When HgAgBrI (space group #156) (under 1.5 GPa) is calculated with PBE+D3(BJ), the volume is 28 Å3/atom. We ran DFT-r2SCAN on marcasite-type ruthenium diantimonide and found that its θD^el is 373.9 K. Experimentally, RuSb2 (Pnnm) has a Debye temperature of 359 K (single crystal, calorimetric, specific heat). We ran DFT-PBEsol on MgHg5Se3Te3 (space group P3m1) (remark: doubtful: the k-mesh, or the interpolation on it, may be too coarse) and found that its G_VRH is 11.18 GPa, its aggregate Young's modulus Y (VRH) is 30.93 GPa, its single-crystal elastic constant C11 is 59.68 GPa, its single-crystal elastic constant C12 is 43.14 GPa, its isotropic Poisson ratio (VRH) is 0.383 and its aggregate compressional wave velocity VP is 2.846 km s⁻¹. When gadolinium scandium oxide (space group #156) is calculated with DFT-PBEsol, the heat of formation is -3.5 eV/atom. We ran DFT-PBE on NiGa₂Se₄ (space group #121) (under biaxial strain of -0.5% in the (001) plane) and found that its cell parameter a is 5.427 Å, its length of lattice vector c is 11.52 Å, its ρ is 5.031 g/cm^3, its nearest-neighbor distance averaged over all atoms is 2.399 Å, its shortest center-to-vertex distance in the Se coordination polyhedron is 2.373 Å and its maximum first-shell bond length around selenium is 2.462 Å. We ran DFT-PBE on 2H-copper(I) gallium oxide (under biaxial strain of -1% in the (0001) plane) and found that its minimum optical phonon frequency ω_min at the Γ point (imaginary modes negative) is 52.08 cm^-1, its relative permittivity εr (electronic contribution, averaged over directions) is 5.841 and its mean long-wavelength refractive index is 2.417. We ran DFT-PBE on Au₆InSn (space group #123) and found that its density of states within about 0.2 eV of the Fermi energy is 0.332 states/eV per atom. We ran rev-vdW-DF2 on MgPbO₂ (space group #99) and found that its volume is 18 Å3/atom. We ran PET-OMat-S+D3(BJ) (machine-learned potential) on Li₂ZrSO₆ (space group #146) and found that its minimum optical phonon frequency ω_min at the Γ point (imaginary modes negative) is 164.5 cm^-1. We ran MACE-MPA-0 (machine-learned potential) on Bi₂RuFeO₆ (space group #146) (under uniaxial strain of +3.6% in the [0001] direction) and found that its E(ε) − E(0) is 4.256 meV atom⁻¹ and its uniaxial stress (tension positive) is 2.884 GPa. We ran DFT-PBE on Ba2Hf2P3Br3 (space group P-6m2) and found that its volume is 29 Å3/atom. We ran DFT-r2SCAN on CoPdNi₆ (space group #123) and found that its density of states within about 0.2 eV of the Fermi energy is 1.068 states/eV per atom, its degree of spin polarisation around EF is -72.47 % and its highest spin moment of any atom is 2.060 μ_B. We ran PET-OMAD-S (machine-learned potential) on Bi₂Ga₂AlN₅ (space group #119) and found that its heat of formation is 0.0 eV/atom. We ran WC on AuAg (space group R-3m) and found that its density of states within about 0.2 eV of the Fermi energy is 0.271 states/eV per atom and its mean Fermi velocity ⟨vF⟩ is 13.78 10⁵ m/s. We ran DFT (LDA) on ordered CoGe₀.₂₅Si₀.₇₅ (space group #4) (+1.5% uniaxial deformation along [001], cell otherwise fixed) (remark: doubtful) and found that its density of states within about 0.4 eV of the Fermi energy is 0.384 states/eV per atom. When ordered Ga₀.₅Al₀.₅As (space group #156) (under biaxial strain of +1.2% in the (0001) plane) is calculated with DFT-PBEsol, the electron effective mass is 0.07 mₑ. We ran DFT-PBEsol on zinc-blende BeSe (space group F-43m) (+3% shear strain between [110] and [001]) (remark: without LO-TO splitting) and found that its maximum zone-center phonon frequency (no LO-TO splitting) is 519 cm^-1. In experiments on BeSe (F-43m), the highest zone-centre phonon is 501 cm⁻¹ (film, Raman scattering). We ran rev-vdW-DF2 on NbWS₂Te₂ (space group #187) (under biaxial strain of -1.2% in the (0001) plane) and found that its cell parameter a is 3.373 Å, its length of lattice vector c is 13.12 Å, its ρ is 7.660 g/cm^3, its nearest-neighbor distance averaged over all atoms is 2.607 Å, its shortest center-to-vertex distance in the W coordination polyhedron is 2.725 Å and its maximum first-shell bond length around tungsten is 2.725 Å. When orthorhombic tridymite (SiO2) (space group C2221) is calculated with DFT-PBEsol, the computed lowest direct bandgap is 5.595 eV. When SiO2 (P42/mnm) is measured, the optical gap is 8.75 eV (single crystal, 290 K, optical absorption threshold). We ran DFT-PBE on Ge₂SnTiO₆ (space group #123) and found that its hole conductivity effective mass (directional harmonic mean) is 1.468 mₑ. When MgAl2O4 (space group R3m) (-0.5% biaxial strain in the (0001) plane) is calculated with HSE06@PBE, the computed E_gap is 6.3 eV. When RuCuAl4 (space group P4/mmm) (-0.75% biaxial strain in the (110) plane) is calculated with SCAN, the density of states within about 0.2 eV of the Fermi energy is 0.324 states/eV per atom. When HfSSe (space group #156) (under biaxial strain of -3% in the (0001) plane) is calculated with PBE+D3(BJ) (remark: doubtful: the gap is so narrow that the bands may be crossed or inverted), the computed lowest direct bandgap is 1.139 eV. When ZrSnS₂Se₂ (space group #6) (under biaxial strain of +3.6% in the (100) plane) is calculated with PBE+D3(BJ), the volume is 25 Å3/atom.